At the r2SCAN+rVV10 level, Nb₂O₆Se (No. 5) (no spin) shows an average volume per atom of 14 Å^3/atom.
At the r2SCAN level, Co₁₆Mn₉Si₇ (No. 225) shows an average volume per atom of 11 Å^3/atom.
At the r2SCAN+rVV10 level, WRh3As5 (C2/m) shows an average volume per atom of 17 Å^3/atom.
At the r2SCAN+rVV10 level, Au₃MoP₂ (No. 8) shows an average volume per atom of 16 Å^3/atom.
At the r2SCAN+rVV10 level, AgGeSb2 (Pm) shows an average volume per atom of 26 Å^3/atom.
According to r2SCAN, Ce₂MnSe₄ (No. 4) has an average volume per atom of 27 Å^3/atom.
At the r2SCAN level, Ag3BiFe4O12 (Im-3) shows an average volume per atom of 11 Å^3/atom.
According to r2SCAN, CoGeMn (No. 129) has an average volume per atom of 14 Å^3/atom.
At the r2SCAN level, CdMgSi (No. 6) shows an average volume per atom of 21 Å^3/atom.
According to r2SCAN, GeN (No. 166) has an average volume per atom of 14 Å^3/atom.
According to HSE06, MgSe₂Zn (No. 122) has an average volume per atom of 25 Å^3/atom.
At the r2SCAN level, Cu₂O₅Ru (No. 14) shows an average volume per atom of 10 Å^3/atom.
At the r2SCAN+rVV10 level, As₆Ge₂NbTa (No. 12) shows an average volume per atom of 20 Å^3/atom.
According to r2SCAN, TiVBe4 (F-43m) has an average volume per atom of 10 Å^3/atom.
According to r2SCAN, Fe₆Mn₂Zr (No. 141) has an average volume per atom of 14 Å^3/atom.
According to r2SCAN+U+rVV10, CuCrF8 (Cmcm) has an average volume per atom of 14 Å^3/atom.
At the r2SCAN+rVV10 level, P₅SiTi₂V (No. 12) shows an average volume per atom of 15 Å^3/atom.
According to r2SCAN, La₂O₄Si (No. 7) has an average volume per atom of 16 Å^3/atom.
At the r2SCAN level, BaZnO (P3m1) shows an average volume per atom of 21 Å^3/atom.
At the r2SCAN+rVV10 level, AgAs₃Ni₃ (No. 176) shows an average volume per atom of 15 Å^3/atom.
At the r2SCAN+U level, FeNi₂O₆Ru (No. 146) shows an average volume per atom of 10 Å^3/atom.
According to r2SCAN, AlAuSi₂ (No. 12) has an average volume per atom of 19 Å^3/atom.
According to HSE06, Mg₂MnN₄W (No. 194) has an average volume per atom of 9 Å^3/atom.
At the r2SCAN level, HfMnSn₂ (No. 12) shows an average volume per atom of 22 Å^3/atom.
At the r2SCAN+rVV10 level, HoOCl (P4/nmm) shows an average volume per atom of 16 Å^3/atom. In experiments on HoOCl (P4/nmm), the volume is 16.68 Å³/atom (diffraction).
According to r2SCAN, InO₅SbSr (No. 19) (no spin) has an average volume per atom of 13 Å^3/atom.
According to r2SCAN+rVV10, F₄GaH (No. 14) has an average volume per atom of 10 Å^3/atom.
According to r2SCAN+rVV10, S₆Te₂ (No. 70) (no spin) has an average volume per atom of 29 Å^3/atom.
At the r2SCAN level, BiS₃Y (No. 62) shows an average volume per atom of 26 Å^3/atom.
According to r2SCAN, AuTaO4 (Imma) has an average volume per atom of 15 Å^3/atom.
According to r2SCAN+rVV10, AlCo₂Fe₂NbSnZr (No. 115) has an average volume per atom of 14 Å^3/atom.
According to r2SCAN, NbO₄Os (No. 29) has an average volume per atom of 11 Å^3/atom.